hexagonal PdLa₂Sb₂ in No. 186 by HSE06 -> computed band gap Eg 0.00 eV
monoclinic AgCaBr₄ in No. 14 by HSE06 -> computed band gap Eg 1.19 eV
Ca2CoZrO6 in P21/c by HSE06 -> computed band gap Eg 2.75 eV
orthorhombic CuNa₂CsCl₄ in No. 63 by r2SCAN+rVV10 -> computed band gap Eg 2.92 eV
tetragonal Th₃Mn₂N₆ in No. 139 by HSE06 -> computed band gap Eg 0.75 eV
Li2RuH6 in Immm by HSE06 -> computed band gap Eg 2.16 eV
monoclinic Hg₂As₃Cl in No. 15 by HSE06 -> computed band gap Eg 1.54 eV
tetragonal CuRhScSi₂ in No. 119 by r2SCAN -> computed band gap Eg 0.00 eV
hexagonal Sn₃AgTi₅ in No. 193 by r2SCAN -> computed band gap Eg 0.00 eV
orthorhombic Tl₅I₄Br in No. 71 by HSE06 -> computed band gap Eg 2.57 eV
tetragonal Al₆NiCa in No. 123 by r2SCAN -> computed band gap Eg 0.00 eV
CoSbSe in Pmn21 by r2SCAN -> computed band gap Eg 0.00 eV
monoclinic YLaNa₂Te₄ in No. 10 by HSE06 -> computed band gap Eg 1.92 eV
orthorhombic NbRb₃Po₂Se₂ in No. 42 by HSE06 -> computed band gap Eg 1.83 eV
monoclinic C₁₀H₁₀O₁₂Zn₂ in No. 14 by HSE06 -> computed band gap Eg 4.26 eV
TlAg(CO3)2 in R-3 by r2SCAN -> computed band gap Eg 1.13 eV
monoclinic ScTbK₂Te₄ in No. 10 by HSE06 (remark: 4f levels left out) -> computed band gap Eg 1.68 eV
orthorhombic CoYGe₂ in No. 71 by r2SCAN -> computed band gap Eg 0.00 eV
monoclinic La₄NBrCl₄ in No. 12 by HSE06 -> computed band gap Eg 0.00 eV
monoclinic Sn₂BaF₆ in No. 15 by HSE06 -> computed band gap Eg 4.30 eV
hexagonal CeHICl in No. 186 by HSE06 -> computed band gap Eg 4.11 eV
orthorhombic Y₂AsO in No. 59 by r2SCAN -> computed band gap Eg 0.00 eV
B20 RuSi by GW (G0W0@HSE06) -> computed band gap Eg 0.60 eV [expt.: band gap 0.31 eV (activated resistivity)]
rhombohedral Be₂BO₃I in No. 167 by HSE06 -> computed band gap Eg 4.96 eV